{"formula": "Nb₄O₁₂V", "sg": "#1", "xc": "HSE06 hybrid DFT", "calculated widest gap near the Fermi level [eV]": 3.083, "calculated gap between filled and empty levels [eV]": 3.083, "largest spin moment on one atom [μB]": 0.815}
{"formula": "ClFr₂H", "sg": "#166", "case": "neutral Fr vacancy (V_{Fr}), periodic cell with 28 atoms", "xc": "HSE06 hybrid DFT", "calculated widest gap near the Fermi level [eV]": 3.628, "calculated gap between filled and empty levels [eV]": 0.000, "net spin moment of the cell [μB]": 1, "largest spin moment on one atom [μB]": 0.255}
{"formula": "4H-S₂Sn", "sg": "#186", "case": "S-site Te (Te_{S}) (site 2 of 2), substituted fraction x = 1/16", "xc": "r2SCAN+D3(BJ)", "calculated widest gap near the Fermi level [eV]": 0.885, "calculated gap between filled and empty levels [eV]": 0.885, "lab value": "undoped S2Sn (4-layer polytype, P63mc): band gap 2.22 eV (optical absorption)"}
{"formula": "PtS₃SeTi", "sg": "#8", "case": "neutral S vacancy (V_{S}) (site 1 of 3), periodic cell with 36 atoms", "xc": "DD-r2SCANH+SOC", "calculated widest gap near the Fermi level [eV]": 0.713, "calculated gap between filled and empty levels [eV]": 0.713}
{"formula": "AgAu₂CsSe₂", "sg": "#12", "case": "neutral Ag vacancy (V_{Ag}), periodic cell with 36 atoms", "xc": "r2SCAN meta-GGA", "remark": "doubtful: the moment doesn't fit the electron count, so bands are partly filled on this k-mesh", "calculated widest gap near the Fermi level [eV]": 1.845, "calculated gap between filled and empty levels [eV]": 0.000}
{"formula": "Al₂Ca₂Se₅", "sg": "#164", "case": "Al-site Ge (Ge_{Al}), substituted fraction x = 1/8", "xc": "DD-r2SCANH", "calculated widest gap near the Fermi level [eV]": 0.367, "calculated gap between filled and empty levels [eV]": 0.000}
{"formula": "AgF₄Na", "sg": "#69", "xc": "RS-DDH", "remark": "doubtful", "calculated widest gap near the Fermi level [eV]": 4.974}
{"formula": "Al5As2Sb3", "sg": "Cm", "case": "Ge substituting for Sb (site 2 of 2), 1 in 9", "xc": "r2SCAN+SOC", "calculated widest gap near the Fermi level [eV]": 0.894, "calculated gap between filled and empty levels [eV]": 0.000}